First-principles data

Ni<sub>2</sub>CaSb<sub>2</sub>O<sub>4</sub>Se<sub>2</sub> in I4/mmm, #139, under uniaxial strain of +1.2% in the [110] direction
functional: r2SCAN+rVV10
volume per atom: 16.3 Å^3/atom

gamma-ZrH in P42/mmc
functional: PBEsol
remark: doubtful
mean Fermi velocity ⟨v<sub>F</sub>⟩: 3.166 10⁵ m/s

Al<sub>6</sub>Sr in P4/mmm, #123
functional: PBEsol
calculated band gap: 0.00 eV

downeyite (SeO<sub>2</sub>), under 4.5 GPa pressure
functional: DD-RSH-CAM
calculated smallest valence-to-conduction band gap at the same k-point: 6.316 eV
median optical excitation energy: 9.945 eV

AuPt<sub>4</sub>CrP in P4/mmm, #123
functional: HSE06
remark: doubtful: the result may have an error that comes from the set-up or the analysis
lowest Γ-point phonon frequency excluding acoustic modes (imaginary reported as negative): -178.2 1/cm

C<sub>8</sub>H<sub>6</sub>Br<sub>4</sub> in P-1, #2
functional: r2SCAN+D4
ΔE<sub>f</sub>: -0.12 eV atom⁻¹

FeTl<sub>2</sub>BiO<sub>6</sub> in R3, #146
functional: LDA
remark: not the ground state
net spin moment: 0.49 μB/atom

C<sub>16</sub>H<sub>4</sub>Cl<sub>4</sub>N<sub>4</sub> in P-1, #2
functional: HSE06+D3(BJ)
conduction-band effective mass: 5.43 m0

Pt2SnSi2 in P63/mmc
functional: MACE-MPA-0 (machine-learned potential)
volume per atom: 17.8 Å^3/atom

Pt<sub>7</sub>Zr<sub>4</sub>Ge<sub>6</sub> in Im-3m, #229
functional: PBEsol
volume per atom: 16.6 Å^3/atom

MnCsF<sub>6</sub> in R-3m, #166
functional: r2SCAN
remark: doubtful
volume per atom: 17.0 Å^3/atom

ZnPb<sub>3</sub>S<sub>4</sub> in Pmn2<sub>1</sub>, #31
functional: r2SCAN
conduction-band effective mass: 0.40 m0

TaBiBa<sub>2</sub>O<sub>6</sub> in C2/m, #12, +1.5% uniaxial deformation along [001], cell otherwise fixed
functional: PBEsol
calculated band gap: 2.32 eV
lab value: TaBiBa2O6 (R-3): band gap 3.2 eV (film, 40 nm, optical absorption)

In<sub>3</sub>AuAg<sub>12</sub> in P4/mmm, #123
functional: LDA
remark: doubtful: it includes the strain energy of another functional's geometry
ΔE<sub>f</sub>: -0.03 eV atom⁻¹

Ti<sub>3</sub>N<sub>2</sub> in R-3c, #167, constrained to the Zr<sub>3</sub>N<sub>2</sub> lattice
functional: revTPSS
density of electronic states g(E) within roughly 0.2 eV on either side of the Fermi level: 0.613 states/eV per atom

Bi<sub>4</sub>Au<sub>4</sub>Ba in I4/m, #87
functional: PET-OMat-S (machine-learned potential)
remark: without LO-TO splitting
ω<sub>max</sub>(Γ): 131 1/cm

SnTeS<sub>4</sub> in P2/m, #10, sheared by +3% between the [100] and [010] axes
functional: rev-vdW-DF2
E<sub>strained</sub> − E<sub>unstrained</sub>: 0.697 meV/atom
tangential stress: 0.314 GPa

ZnSnEu<sub>3</sub>Te<sub>5</sub> in R3m, #160
functional: PBEsol
ΔE<sub>f</sub>: -1.06 eV atom⁻¹

Li<sub>2</sub>RbCsSiO<sub>4</sub> in P-1, #2
functional: r2SCAN
volume per atom: 14.9 Å^3/atom

NiAs-type MgTe in P63/mmc, +1% uniaxial strain along [1-100]
functional: HSE06
lattice parameter c: 6.819 Å
volumetric mass density: 4.823 g/cm³
mean distance to the closest neighbouring atom: 2.962 Å
minimum first-shell distance around Mg: 2.962 Å
longest Mg bond length in the first coordination shell: 2.981 Å
average lateral strain: -0.278 %
lab value: unstrained MgTe (wurtzite, P63mc): density 3.85 g/cm³

Ga2TeSe in P63mc, +0.8% biaxial strain in the (0001) plane
functional: r2SCAN+D3(BJ)
E<sub>strained</sub> − E<sub>unstrained</sub>: 1.060 meV/atom
average in-plane normal stress (+ tensile, − compressive): 0.844 GPa

Ru<sub>2</sub>CeAs<sub>2</sub> in I4/mmm, #139
functional: PET-OMat-S (machine-learned potential)
bulk modulus K: 105 GPa

L12 LaSn3 in Pm-3m
functional: PBEsol
remark: without LO-TO splitting
ω<sub>max</sub>(Γ): 148 1/cm

D023 InPd<sub>3</sub>
functional: PBEsol
remark: doubtful: the average over energy may be far from the value at the Fermi level itself, and can even change the other way
density of electronic states g(E) within roughly 0.2 eV on either side of the Fermi level: 0.508 states/eV per atom